First-principles data

monoclinic CuBa2TeO6 (No. 12) by PBE0 -> highest zone-center phonon frequency with LO-TO splitting 750 1/cm
Sr2CdGe2OS6 (P-421m), on the r2SCAN structure by LAK -> calculated band gap E_g 3.25 eV; vs measured: band gap 2.95 eV (optical)